Computed values

A (110)-oriented slab of KHg₂ (thickness ≈ 9 Å, Au substituted for the outermost Hg) was studied in DFT-PBEsol, where its work function equals 3.17 eV.

Within DFT-PBE, a (101̄0) slab of hexagonal Laves phase Be₂V (thickness t = 7.5 Å) is found to have a work function of 3.87 eV.

The (110) surface of B2 CoAl [Pm-3m] (12.0 Å film) was studied in DFT-PBE, where its work function equals 4.67 eV.

The (100) surface of CrAs [Pnma] (5.6 Å film) was studied in DFT (LDA) (remark: doubtful: the cells may differ in a second way, such as a distortion that only some of them made, so their differences needn't come from the stated change), where its work function equals 5.05 eV.

A (001) slab of face-centered cubic Tc (thickness t = 7.7 Å) was studied in PBE+rVV10L, where its work function equals 4.54 eV. In experiments on Tc (P63/mmc), the work function is 4.58 eV (polycrystal).

A (100) slab of CoPd [Pmmn] (thickness t = 5.3 Å) was studied in DFT-PBEsol, where its work function equals 4.66 eV.

A (110) slab of Al₂MnCu [P4/mmm] (thickness t = 5.9 Å) was studied in DFT-PBEsol, where its work function equals 4.72 eV.

A (100) slab of CoPdGe₂ [P2₁] (thickness t = 9.5 Å) was studied in DFT-PBEsol, where its work function equals 4.71 eV.

A (001)-oriented slab of VW₂ (film thickness ~13 Å, {110}-oriented with respect to the parent cubic axes, Cr in place of the outermost W) was studied in DFT-PBEsol, where its work function equals 4.46 eV.

A (100) slab of TiNbO₄ [I4̄m2] (thickness t = 7.8 Å) was studied in DFT-PBEsol, where its work function equals 3.87 eV.

A (101̄0) slab of Ti₂CN [P3̄m1] (thickness t = 10.4 Å) was studied in DFT-PBE, where its work function equals 2.98 eV.

Within DFT-PBE, a (100) slab of ZrVP [Pnma] (thickness t = 9.8 Å) is found to have a work function of 4.56 eV.

A (110) slab of zinc-blende TaC (thickness t = 3.4 Å) was studied in rev-vdW-DF2, where its work function equals 4.69 eV. As measured, TaC (Fm-3m) has a work function of 4.38 eV.

Within DFT-PBEsol, a (111) slab of L12 ScIn₃ (thickness t = 7.7 Å) is found to have a work function of 4.09 eV.

A (0001) slab of Fe₂Ni [P3̄m1] (thickness t = 4.9 Å) was studied in DFT-PBE, where its work function equals 4.09 eV.

A (010) slab of IrCu₅Al₄ [C2/m] (thickness t = 8.0 Å) was studied in DFT (r2SCAN), where its work function equals 4.75 eV.

A (001)-oriented slab of Cu (thickness ≈ 7 Å, Al substituted for the outermost Cu) was studied in r2SCAN+D3(BJ), where its work function equals 4.50 eV.

A (101̄0)-oriented slab of MoP (thickness ≈ 14 Å) was studied in BLYP, where its work function equals 4.32 eV.

Within WC, a (010) slab of PbCd₄S₅ [C2/m] (thickness t = 5.8 Å) is found to have a work function of 4.55 eV.

The (10-10) surface of WMoN2 [P-3m1] (4.9 Å film) was studied in DFT-PBEsol, where its work function equals 4.75 eV.

A (100)-oriented slab of TiPt (thickness ≈ 9 Å) was studied in DFT-PBE, where its work function equals 4.31 eV.

A (010) slab of IrPtSi₂ [P2₁/m] (thickness t = 5.3 Å) was studied in PW91, where its work function equals 4.70 eV.

Within DFT (LDA), a (100) slab of PbSi₂Ge₃ [I4̄m2] (thickness t = 4.1 Å) is found to have a work function of 4.40 eV.

A (110)-oriented slab of CoSi₂ (thickness ≈ 10 Å) was studied in DFT-PBE, where its work function equals 4.71 eV.